DFT results

When TiMnO3 (space group R3c) is calculated with LDA, the largest local spin magnetic moment μ_spin is 4.560 Bohr magnetons. In experiments on TiMnO3 (R3c), the ordered moment is 3.9 μB (for Mn, at 2 K, by neutron diffraction).
When Nb₂Co₂GaSb (niobium cobalt gallium antimonide) (space group I4̄2d, #122) is calculated with MACE-MPA-0 (machine-learned potential), the volume per atom is 16.7 Å^3/atom.
We ran GGA-PBEsol on nickel orthogermanate (Ni₂GeO₄) (space group Fd3̄m, #227) (-1.5% uniaxial strain along [110]) and found that its volume per atom is 9.8 Å^3/atom.
When wurtzite beryllium monoxide is calculated with PBEsol+D3(BJ), the theoretical energy band gap is 7.44 eV. When it is measured, the band gap is 10.6 eV.
When ordered CdS₀.₂₅Se₀.₅Te₀.₂₅ (space group P4/mmm, #123) is calculated with r²SCAN, the ΔHf is -0.58 eV per atom.
We ran optPBE-vdW on BaPdAuGa (space group R3m) and found that its ΔHf is -0.66 eV per atom.
We ran PET-OMAD-S (machine-learned potential) on YSc₂Sb₃ (yttrium scandium antimonide) (space group I4/mmm, #139) and found that its volume per atom is 25.9 Å^3/atom.
We ran MGGAC on InTeO₃H (space group P1̄, #2) and found that its hole effective mass (harmonic mean over directions) is 1.411 m₀ and its median energy of optical transitions is 7.495 eV.